We ran SCAN on rock-salt NbC [Fm-3m] (+1.6% biaxial strain in the (001) plane) and found that its lowest ω$_{opt}$(Γ) (< 0 if imaginary) is 455.9 cm⁻¹.

When InGa$_{3}$P$_{4}$ [Cm] is calculated with PBEsol, the theoretical minimum vertical band gap is 1.000 eV.

We ran PET-OMat-S (machine-learned potential) on WNi [P4/mmm] and found that its c$_{44}$ is 147.9 GPa, its Poisson's ratio ν$_{H}$ in the Hill approximation is 0.335, its polycrystalline longitudinal sound velocity is 4.898 km/s, its polycrystalline shear wave velocity is 2.438 km/s and its elastic Debye temperature θ$_{D}$ is 343.2 K.

When MoV$_{3}$O$_{8}$ [C2/m] (-0.75% biaxial strain in the (001) plane) is calculated with r²SCAN, the average volume per atom is 10.1 Å3/atom.

When CaSn$_{3}$O$_{4}$ [Cm] is calculated with vdW-DF-cx, the average volume per atom is 16.8 Å3/atom.

We ran PBEsol on ZrSiS [P4/nmm] (+1.6% uniaxial strain along [100]) and found that its average volume per atom is 16.7 Å3/atom. In experiments on unstrained ZrSiS (P4/nmm), the volume is 16.86 Å³/atom (diffraction).

When Ge3Si3N8 [P-6] is calculated with PBE (remark: doubtful), the hole effective mass m$_{h}$* harmonically averaged over directions is 4.796 m0.

We ran PBEsol on Mn5Si3-type Nb$_{5}$Si$_{3}$ and found that its average volume per atom is 15.9 Å3/atom. Experimentally, Nb5Si3 (I4/mcm) has a volume of 16.03 Å³/atom (diffraction).